DFT results

r2SCAN+rVV10 predicts that CCr2Ge2Th [P4/mmm, no. 123] has an average volume per atom of 15.2 Å^3/atom. r²SCAN gives Al8BC16FNb24 [P-6m2, no. 187] (non-spin-polarized) an average volume per atom of 13.1 Å^3/atom. r²SCAN gives AlAuTi2 [P4/mmm, no. 123] an average volume per atom of 16.3 Å^3/atom. r²SCAN predicts that B4Mn2Ta [Immm, no. 71] has an average volume per atom of 8.8 Å^3/atom. r²SCAN gives Cu2HgIn2S5 [C2221, no. 20] an average volume per atom of 22.1 Å^3/atom. r²SCAN gives Cu9Ho8Pb7 [Fmm2, no. 42] (non-spin-polarized) an average volume per atom of 21.6 Å^3/atom. r²SCAN predicts that Ga2O5Ti [Pnnm, no. 58] has an average volume per atom of 12.7 Å^3/atom. r2SCAN+rVV10 gives GeO2Y2 [I4/mmm, no. 139] an average volume per atom of 18.7 Å^3/atom. r²SCAN gives Ag2NTa3 [P4132, no. 213] an average volume per atom of 14.9 Å^3/atom. r²SCAN gives CrHf7O32Zn16 [C2/m, no. 12] an average volume per atom of 12.5 Å^3/atom. r²SCAN predicts that InPb3Zr5 [P63/mcm, no. 193] has an average volume per atom of 22.9 Å^3/atom. r2SCAN+rVV10 gives SrMg5Si2 [Immm] an average volume per atom of 22.9 Å^3/atom. LDA gives Hf2C [P-3m1] an average volume per atom of 15.6 Å^3/atom. r²SCAN predicts that Al10Fe2U [Cmcm, no. 63] has an average volume per atom of 15.3 Å^3/atom. r²SCAN gives La4Pt4Sr [Pnma, no. 62] an average volume per atom of 26.5 Å^3/atom. r2SCAN+rVV10 gives CaSbSr [I4/mmm, no. 139] an average volume per atom of 34.1 Å^3/atom. r2SCAN+D4 gives O7Sc2Ti2 [C2/m, no. 12] an average volume per atom of 13.0 Å^3/atom. r²SCAN gives La3Mo2N6 [I4/mmm, no. 139] an average volume per atom of 14.6 Å^3/atom. r2SCAN+rVV10 predicts that LiScTe2 [P-3m1, no. 164] has an average volume per atom of 25.5 Å^3/atom. r2SCAN+rVV10 predicts that Sb4Sn3 [R-3m, no. 166] has an average volume per atom of 29.2 Å^3/atom. r²SCAN predicts that IrRh3 [Pm-3m, no. 221] has an average volume per atom of 13.8 Å^3/atom. r²SCAN predicts that Ta24W7Bi [Fm-3m] has an average volume per atom of 17.6 Å^3/atom. r²SCAN gives Sc2GeO5 [C2/c] an average volume per atom of 11.0 Å^3/atom. r²SCAN predicts that Zr7N8 [Fm-3m] has an average volume per atom of 12.7 Å^3/atom. PBEsol predicts that TaNi9Sb2 [P4/mmm] has an average volume per atom of 12.3 Å^3/atom. r2SCAN+rVV10 predicts that orthorhombic LaO3Ti has an average volume per atom of 12.3 Å^3/atom. In experiments on LaO3Ti (Pnma), the volume is 12.52 Å³/atom (diffraction). r²SCAN gives Pt8Tc [I4/mmm, no. 139] an average volume per atom of 15.2 Å^3/atom. r²SCAN gives AgGaTe3Zn [Cm, no. 8] an average volume per atom of 30.0 Å^3/atom. r²SCAN predicts that Cs2Pt(IO3)6 [R-3] has an average volume per atom of 17.1 Å^3/atom. r2SCAN+rVV10 predicts that AgGaHg2Se4 [I-4, no. 82] has an average volume per atom of 26.7 Å^3/atom. r²SCAN predicts that BiPSc2 [P63/mmc, no. 194] has an average volume per atom of 22.6 Å^3/atom. r²SCAN gives Ca2O7Ta2 [Fd-3m, no. 227] an average volume per atom of 12.9 Å^3/atom. Measurements on Ca2O7Ta2 (Fd-3m) find a volume of 12.67 Å³/atom (diffraction).